Simulation summary

cubic ordered Mg$_{0.5}$Cd$_{0.5}$Ag (Fm$\bar{3}$m), (331)-oriented surface | PBE | specific surface energy: 0.85 J m⁻²
orthorhombic La$_2$Rh$_5$B$_4$ (Fmmm) | r2SCAN | heat of formation: -0.76 eV atom⁻¹
H2N–Si(NH)–O–Si–F dimers at +0.5% strain | Quantum ESPRESSO (PBE, equivalent core) | ΔE$_B$(Si 2p) of the left atom: 1.76 eV | shift in 2p binding energy of the Si atom on the right: 2.13 eV
trigonal EuZn$_2$As$_2$ (P$\bar{3}$m1) | r²SCAN+rVV10 (remark: the magnetic order is undecided) | maximum local magnetic moment: 6.82 Bohr magnetons | magnetic polarization J: 0.77 T | modulus of the electron spin polarization P(E$_F$): 91 % | E(lowest non-FM order) − E(FM): 2 meV per magnetic atom [measured: ordered moment 7.33 μB (single crystal, for Eu, 4 K, single-crystal neutron diffraction), saturation moment per atom 1.4 μB (trigonal, single crystal, 2 K, VSM magnetization)]
α-NaMnO$_2$ | r²SCAN+U | maximum local magnetic moment: 3.32 Bohr magnetons | magnetic polarization J: 0.00 T | E(lowest non-FM order) − E(FM): -48 meV per magnetic atom [measured: ordered moment 2.92 μB (for Mn, neutron powder diffraction)]
rhombohedral GaAlO$_3$ (R3c) | r2SCAN | hydrogenic donor binding energy: 43.57 meV | hydrogenic donor radius: 13.7 Å | static dielectric constant for point-charge screening: 11.9
orthorhombic LiAl$_3$B$_2$O$_8$ (Pmc2$_1$) | r2SCAN | mean atomic volume: 8.1 Å³/atom
Ce-doped {Ca$_9$Lu$_2$Y$_1$}[Mg$_3$Sc$_3$Al$_2$](Si$_{12}$)O$_{48}$ | ΔSCF with PBEsol | E$_{em}$: 2.323 eV
orthorhombic RaSeS (Fmmm) | r²SCAN+rVV10 | density: 5.93 g/cm3 | E$_{hull}$ (compound itself excluded from the hull): 49 meV per atom | energy of cohesion: 4.02 eV atom⁻¹
NV (charge state −1) in diamond with a C-13 isotope fraction of 3.55% under an applied strain of (−1.5, +1.5, 0)% | r²SCAN with core polarisation | Fermi contact hyperfine coupling a of ¹³C at C1: 152 MHz
hexagonal 4H-SiC with Al at a doping level of 10^20.7 cm⁻³ (growth conditions: 1600 °C, anion share 1) | VASP (PBEsol with hybrid band edges) | log₁₀(p/cm⁻³): 17.52 | log10 of the compensating charge density in e/cm³: 19.86 | solute supersaturation Δμ: 0.697 eV
SiH$_2$(N$_1$CCCCC$_1$)$_2$ molecule at 100 °C | B3LYP-D3(BJ) energies with OrbMol vibrations in transition-state theory | log10 of the selectivity toward oxide: 9.44